formula & space group & system & functional & computed energy band gap [eV] & expt. \\
\hline
ScPt$_2$Al$_3$ & No. 191 & on the lattice of YPt2Al3 & LDA & 0.00 & - \\
CeAgGe & No. 186 & - & GGA-PBEsol & 0.00 & - \\
Ge$_3$C & No. 164 & - & HSE & 0.00 & - \\
YTaO4 & Cmc21 & - & HSEsol & 5.18 & YTaO4 (P2/c): optical gap 5.1 eV (at an unstated temperature, from absorption and luminescence, on a powder) \\
Ga$_2$AsP & No. 115 & 3 + 3 superlattice & MN12-SX & 1.85 & Ga2AsP (alloy, F-43m): band gap 2.0 eV (300 K) \\
Zn2GeO4 & Cmmm & - & OFR2 & 1.12 & Zn2GeO4 (R-3): band gap 4.68 eV \\
Sc$_4$InAl & No. 187 & +3% shear strain between [0001] and [1-100] & BEEF-vdW & 0.00 & - \\
TiPd$_4$ & No. 87 & on the lattice of TiCu4 & r²SCAN & 0.00 & - \\
Sn$_3$SSe$_5$ & No. 156 & - & r2SCAN0 & 1.79 & Sn3SSe5 (alloy, P-3m1): optical gap 1.41 eV (300 K, piezoreflectance) \\
Sc2InAlN4 & Cm & - & evGW0@PBEsol & 2.63 & - \\
MoAs & No. 129 & on the lattice of MoSi & HSE & 0.00 & - \\
Au & No. 225 & -1.5% biaxial strain in the (111) plane & r²SCAN & 0.00 & unstrained Au (Fm-3m): band gap 0 eV (a metal, no gap) \\